At the GW (G0W0 from r2SCAN) level, Hf3N4 [Pnma] shows a calculated band gap of 1.74 eV. In experiments on Hf3N4 (I-43d), the band gap is 1.8 eV (at an unstated temperature, by x-ray absorption and emission).

According to LDA, the (11-20) surface of AuInBi [P6_3mc, No. 186] (film thickness 9.0 Å) has a calculated band gap of 0.00 eV.

At the LDA level, the (010) surface of InAlBSb3 [Cm] (4.2 Å film) shows a calculated band gap of 1.20 eV.

According to r2SCAN, Ti4Mn2FePd [I-4m2] has a calculated band gap of 0.00 eV.

At the HSEsol level, the (10-10) surface of Y3PdAl3Si2 [P-62m, No. 189] (film thickness 17.8 Å) shows a calculated band gap of 0.00 eV.

According to HSE06, the (100) surface of ThOsSi3 [I4mm, No. 107] (film thickness 6.3 Å) has a calculated band gap of 0.00 eV.

According to HISS+SOC, the (110) surface of TaNi2Al3 [P4/mmm] (6.1 Å film) has a calculated band gap of 0.00 eV.

According to HSE06, a (100) film of YbAu2Si2 (about 11 Å thick, with Ni for the outermost Au) has a calculated band gap of 0.00 eV.

At the HSE06 level, dipotassium monoxide [P-3m1, No. 164] shows a calculated band gap of 1.25 eV.

At the HSE06 level, the (110) surface of Ru2AlSi [P4/mmm, No. 123] (film thickness 4.1 Å) shows a calculated band gap of 0.00 eV.

According to HSE06, Ba2MnN4 [Fmmm, No. 69] has a calculated band gap of 0.00 eV.

According to HSE06, the (11-20) surface of CaY3 [P-6m2] (3.6 Å film) has a calculated band gap of 0.00 eV.

At the r2SCAN+SOC level, the (110) surface of W5Mo [P4/mmm, No. 123] (film thickness 8.9 Å) shows a calculated band gap of 0.00 eV.

According to TM, the (010) surface of NbCrTe5 [P2_1/m, No. 11] (film thickness 9.6 Å) has a calculated band gap of 0.00 eV.

At the HSE06 level, the (100) surface of MgHf2Ni2 [P4/mbm, No. 127] (film thickness 14.4 Å) shows a calculated band gap of 0.00 eV.

At the HISS level, an isolated sheet of InGa5Te4S2 [Cm, No. 8] (thickness of 2 layers) shows a calculated band gap of 2.21 eV.